Computed values

the orthorhombic As$_{2}$Ga$_{2}$InSb(100) surface (space group Imm2) (6.3 Å film) was studied in r2SCAN, where its calculated band gap equals 0.46 eV.
Within HSE06, the tetragonal InIr$_{4}$Y$_{5}$(110) surface (space group P4/mmm) (7.1 Å film) is found to have a calculated band gap of 0.00 eV.
Within r2SCAN, monoclinic Co$_{2}$Cu$_{2}$Se$_{8}$SnTi (space group C2/m) is found to have a calculated band gap of 0.00 eV.
kesterite Cu$_{2}$S$_{4}$SiZn was studied in HSE06, where its calculated band gap equals 3.03 eV. Experimentally, Cu2S4SiZn (orthorhombic, wurtzite-derived, Pmn21) has a band gap of 3.04 eV.
orthorhombic LaSe$_{2}$ (space group Immm) was studied in r2SCAN+D4, where its calculated band gap equals 1.36 eV. When LaSe2 (P21/c) is measured, the band gap is 1.06 eV (film, optical transmission).
the tetragonal AlGa$_{2}$Ni$_{3}$(110) surface (space group P4/mmm) (6.1 Å film) was studied in HSE06, where its calculated band gap equals 0.00 eV.
A (11$\bar{2}$0) slab of LaMg$_{2}$Sn$_{2}$Zn$_{2}$ (about 9 Å thick (on the ordered crystal's own axes), with Cd for the outermost Mg) was studied in HSE06, where its calculated band gap equals 0.00 eV.
the tetragonal BC$_{2}$LaY(100) surface (space group I4mm) (11.2 Å film) was studied in r2SCAN+SOC, where its calculated band gap equals 0.00 eV.
monoclinic Cl$_{4}$MoOTl (space group C2) was studied in HSE06, where its calculated band gap equals 1.79 eV.
Within HSE06+D3(BJ), Mg2VBr6 (space group C2/m) is found to have a calculated band gap of 4.13 eV.
CsNaMg2Sb2 (space group C2/m) was studied in HSE06, where its calculated band gap equals 1.47 eV.
the orthorhombic GeRh$_{2}$(100) surface (space group Pnma) (5.4 Å film) was studied in HISS, where its calculated band gap equals 0.00 eV.
Within LDA, monoclinic Ag$_{2}$BiLiRb$_{3}$Sb (space group Pm) is found to have a calculated band gap of 0.64 eV.
Within HSE06, a nanosheet of monoclinic MoSe$_{4}$Sn (space group Cm) (1 layer) is found to have a calculated band gap of 0.00 eV.
Within MS1, the (110) surface of Mg2Au3Bi (space group P4/mmm) (9.4 Å film) is found to have a calculated band gap of 0.00 eV.
Within PBEsol, tetragonal Ag$_{2}$AuGa$_{4}$Sr (space group I4/mmm) is found to have a calculated band gap of 0.00 eV.
Within HSE06, the full-Heusler HfNi$_{2}$Sn(110) surface (4.4 Å film) is found to have a calculated band gap of 0.00 eV. Experimentally, bulk HfNi2Sn (Heusler, Fm-3m) has a band gap of 0 eV (a metal, no gap).
Within r2SCAN+rVV10, hexagonal Co$_{5}$Mo (space group P$\bar{6}$2m) (remark: doubtful) is found to have a calculated band gap of 0.00 eV.
the cubic AuZn$_{2}$Zr(110) surface (space group F$\bar{4}$3m) (11.4 Å film) was studied in HSE06, where its calculated band gap equals 0.00 eV.
trigonal CdPb$_{2}$STe$_{2}$ (space group P$\bar{3}$m1) was studied in PBEsol, where its calculated band gap equals 0.21 eV.
SrCoZnP (space group P4/nmm) was studied in HSEsol, where its calculated band gap equals 0.00 eV.
the tetragonal ordered Ta$_{2}$W$_{2.5}$Mo$_{0.5}$(110) surface (space group P4/mmm) (9.0 Å film) was studied in BEEF-vdW, where its calculated band gap equals 0.00 eV.
Within MGGAC, a (001) slab of P$_{4}$V (about 8 Å thick, with Sb for the outermost P) is found to have a calculated band gap of 0.00 eV.
Within HSE06, monoclinic AgCuHgSnTe$_{4}$ (space group C2) is found to have a calculated band gap of 0.31 eV.